Calculated properties

compound & symmetry & case & method & result & experiment \\
\hline
ordered In$_{0.5}$Ga$_{0.5}$N & Pmn2$_{1}$ & (100) face, 5.1 Å film & HSE06@PBE & calculated band gap 1.5 eV & In0.5Ga0.5N (alloy, wurtzite, P63mc): band gap 1.75 eV (film, 295 K, optical absorption) \\
AlNbO4 & Pbcn & (010) surface, 11.3 Å film & DFT (r2SCAN) & mean distance to the nearest neighbour 1.831 Å; distance between the film's outermost nuclei 10.08 Å; shortest distance between two atoms 1.764 Å & - \\
Li2Si & R-3m & Ge substituting for Si, 1 in 8 & DFT (PBE) & density of states within about 0.4 eV of the Fermi level 0.182 states/eV per atom & - \\
CdI2-type Se$_{2}$Sn & - & isolated sheet, 2 layers & PBE+D3 & cleavage energy 0.3 J/m2 & - \\